GeSbSe [P-3m1] | r²SCAN+rVV10 | incompressibility 26 GPa
AlNi18O38 [P-3, No. 147] | r²SCAN | incompressibility 67 GPa
Ga4BiAs3 [P-43m] | r²SCAN+rVV10 | incompressibility 64 GPa
Cu2GeMgTe4 [I-42m, No. 121] | r²SCAN+rVV10 | incompressibility 53 GPa
hexagonal Laves phase Fe2Sc [P63/mmc, No. 194] | r²SCAN | incompressibility 113 GPa
O9Sb2Sr4 [P21/c, No. 14] | r²SCAN | incompressibility 116 GPa
4H-BaMnO2 | r²SCAN+U | incompressibility 70 GPa
FLaO5SrTi2 [Pmc21, No. 26] | r²SCAN | incompressibility 140 GPa
In4C4PH12ClF12 [F-43m, No. 216] | r²SCAN | incompressibility 65 GPa
B8C4N2Ta4Ti3W3 [P-6m2, No. 187] | r²SCAN | incompressibility 319 GPa
AlBIr6Mn [F-43m, No. 216] | r²SCAN | incompressibility 280 GPa
MnRu4AlB2 [R-3m] | r²SCAN | incompressibility 233 GPa
B2O2Os5TaTh2 [I4/mmm, No. 139] | r²SCAN | incompressibility 212 GPa
O32Ru15 [Fmmm, No. 69] | r²SCAN | incompressibility 226 GPa
Cr4H10Mn5Tc [P4/m, No. 83] | r²SCAN | incompressibility 107 GPa
Hf5MnSb3 [P63/mcm, No. 193] | r²SCAN | incompressibility 124 GPa
ZrNb2C2 [Immm] | r²SCAN | incompressibility 204 GPa
silver aluminum telluride [I-42d, No. 122] | r²SCAN+rVV10 | incompressibility 50 GPa
BHoRh3 [Pm-3m, No. 221] | r²SCAN | incompressibility 199 GPa
Cu2MnO4Sn [C2/m, No. 12] | r²SCAN+U | incompressibility 127 GPa
Co7Pd [Fm-3m] | r²SCAN | incompressibility 202 GPa
Ba2MgO3 [C2/c, No. 15] | r²SCAN | incompressibility 78 GPa
Mg7FeV6O14 [P-1] | r²SCAN+U | incompressibility 175 GPa
1T-zirconium disulfide | r²SCAN+rVV10 | incompressibility 38 GPa; vs measured: bulk modulus 32.7 GPa (powder, synchrotron XRD without pressure medium)
Fe2MoO6 [P63/mmc, No. 194] | r²SCAN+U | incompressibility 95 GPa
B2NiOs4Sc2Ta [P4/mbm, No. 127] | r²SCAN | incompressibility 253 GPa
Ba2F3H [Pn-3m, No. 224] | r²SCAN | incompressibility 53 GPa
K2NiN2H2 [C2/m] | r²SCAN+rVV10 | incompressibility 26 GPa
Mn3Co3Ga2 [Pmmm] | r²SCAN | incompressibility 103 GPa
manganese antimonate [P-31m, No. 162] | r²SCAN | incompressibility 131 GPa
C2CaCo2Y [P-4m2, No. 115] | r²SCAN | incompressibility 108 GPa
chalcopyrite copper aluminum diselenide | r²SCAN+rVV10 | incompressibility 75 GPa; vs measured: bulk modulus 84 GPa (chalcopyrite)